Benchmark for C20H12N2O8 (P-1)

### Volume
| source | value | notes |
|---|---|---|
| r2SCAN+rVV10 | 9.76 Å³/atom | calculated |
| expt. | 10.38 Å³/atom | 296 K, diffraction |